DFT results

Formula  Space group  System  Method  Result  expt.
ITe3V3  P3m1, no. 156  -  r²SCAN+D4  shear modulus 18 GPa; Young's modulus (Y) 45 GPa  -
Ge2TeS  Pmc21  -  r²SCAN+D4  calculated band gap E_g 0.9 eV  -
NaScSe2(10-17)  R-3m, no. 166  -  r2SCAN  surface energy σ 0.5 J/m²  -
Rb2Mg5B4N8  C2/c  -  HSE06  calculated band gap E_g 3.6 eV  -
Ga2N4SnZn  Pc, no. 7  -  HSE06  calculated smallest direct gap 2.14 eV; calculated band-gap energy (incl. SOC) 2.14 eV  -
Ca2Eu(BO3)2  C2/c  (20-1) surface  r2SCAN  electron work function 1.7 eV  -
B16ThY7  P6/mmm, no. 191  -  LDA  calculated density 6.05 g/cm^3; formation energy ΔE_cp relative to the most competing phases 22 meV per atom; density of states at the Fermi level 0.38 per eV per atom  -
LiMg3Pd8Sn4(321)  Pm-3m, no. 221  -  r2SCAN  surface energy σ 1.1 J/m²  -
In6Ni12TaTe12  P21, no. 4  -  r²SCAN+rVV10  ΔE_f -0.2 eV atom⁻¹  -
O6TaTiV  P42nm, no. 102  face: (1 0 0)  r²SCAN+U  OER overpotential 0.84 V; ΔG(OH* → O*) 1.19 eV; ΔG(*OH) 0.05 eV  -
CuHf2Te2Y2  I4/mmm, no. 139  -  r2SCAN  calculated band gap E_g 0.0 eV  -
Ca16Cu31FO63Sr  P1, no. 1  -  r²SCAN+U  total magnetic moment per atom 0.0 μ_B/atom  -
C2GaMoSc2  P63/mmc, no. 194  -  r2SCAN  total magnetic moment per atom 0.0 μ_B/atom  -
CuLi11Nb4O48Te8Zr4  P1, no. 1  -  r²SCANh  volume 11 Å³ per atom  -
YGeNbO6  P21/c  -  HSE06  calculated smallest direct gap 4.71 eV; calculated band-gap energy (incl. SOC) 4.62 eV  -
AuGaSe2  I-42d  -  r²SCAN+rVV10  calculated density 7.29 g/cm^3; formation energy ΔE_cp relative to the most competing phases 107 meV per atom; cohesive energy E_c 3.41 eV atom⁻¹; density of states at the Fermi level 0.00 per eV per atom  -
Heusler Co2MnSi  Fm-3m  elements: metals  r2SCAN  energy cost of the most favourable interchange of two atoms of different species 1.25 eV  -
AlGaNi3Zn  P3m1, no. 156  -  r2SCAN  volume 12 Å³ per atom  -
CuCo2O3(OH)  Pmn21  -  r²SCAN+U  total magnetic moment per atom 0.0 μ_B/atom  -
Al16Pb7PdS16Se16  C2, no. 5  -  HSEsol  calculated band gap E_g 2.1 eV  -
Li7BiS2  Pnma  -  r²SCAN+rVV10  ΔE_f -1.1 eV atom⁻¹  -
AuS2Tl  P42/m, no. 84  -  HSE06+D3  ΔE_f 0.0 eV atom⁻¹  -
CdCs2F5InO  I4mm, no. 107  -  r²SCAN+rVV10  ΔE_f -2.6 eV atom⁻¹  -
Br4I2Na3Y  P21/c, no. 14  -  r2SCAN  bulk modulus B_0 17 GPa  -
Fe2Mn8V9(10-11)  R-3m, no. 166  -  r2SCAN  electron work function 3.8 eV  -
CeTh3O8  Pmmm  -  r2SCAN  shear modulus 88 GPa; Young's modulus (Y) 231 GPa  -
trilithium vanadate  P-43m, no. 215  -  r²SCAN+rVV10  volume 10 Å³ per atom  Li3VO4 (Pmn21): volume 10.65 Å³/atom (diffraction)
LiMg5Nb5O21S  Cc, no. 9  -  r²SCANh  calculated band gap E_g 5.2 eV  -
Mo2NdO8Rb(010)  Pbcn, no. 60  -  r2SCAN  energy of adsorption E_ad of H bound to an anion 0.51 eV  -
ordered Ga0.5Al0.5As  Pna21, no. 33  carriers: holes  HSE06  HSE06 hole effective mass along the lightest direction 0.39 m_0; HSE06-calculated hole mass m_h along the highest-mass direction 0.99 m_0; assured valence-band density of states effective mass at the HSE06 level 0.44 m_0; hole Fermi surface complexity factor (HSE06) 0.8; assured hole complexity factor calculated with the HSE06 hybrid functional 0.8; smallest HSE06 direct gap between the top two valence bands near the band edge 0.08 eV  -
N21Y17Zr2  Pmmm, no. 47  -  r2SCAN  volume 15 Å³ per atom  -
distrontium silicate  Pnma, no. 62  -  the study of doping limits (r²SCAN, against HSE06's band edges)  p-type pinning level E_pin − E_VBM 0.50 eV; E_C − E_F at the n-type doping limit -0.28 eV  -